How well do first-principles methods describe Ca3GeO (Imma)?

### Band gap
| source | value | notes |
|---|---|---|
| mBJ | 0.46 eV | calculated |
| HISS | 0.84 eV | calculated |
| SCAN | 0.29 eV | calculated |
| TASK | 0.89 eV | calculated |
| r²SCAN | 0.39 eV | calculated |
| HSE03 | 0.49 eV | calculated |
| r²SCAN+D3(BJ) | 0.35 eV | calculated |
| B3LYP | 1.05 eV | calculated |
| HSEsol+SOC | 0.47 eV | calculated |
| LAK | 0.38 eV | calculated |
| rSCAN | 0.34 eV | calculated |
| LDA | 0.00 eV | calculated |
| HSE06 | 0.62 eV | calculated |
| MS-PBEl | 0.35 eV | calculated |
| experiment | 0.8 eV | powder, diffuse reflectance |